DFT results

According to r²SCAN, galenobismutite (PbBi2S4) has an E_f of -0.50 eV atom⁻¹. As measured, Ag2WO4 (phase not stated) has a formation enthalpy of -965.71 kJ/mol. According to PBEsol, orthorhombic Ag2WO4 [Pnn2] has an E_f of -1.26 eV atom⁻¹. Experimentally, RbH2PO4 (I-42d) has a formation enthalpy of -2.0248 eV/atom (298 K). According to PBE+D3, tetragonal RbH2PO4 has an E_f of -1.88 eV atom⁻¹. In experiments on Mg(OH)2 (P-3m1), the formation enthalpy is -924.3 kJ/mol (at 298 K). According to HSEsol, brucite Mg(OH)2 [P-3m1] has an E_f of -1.86 eV atom⁻¹.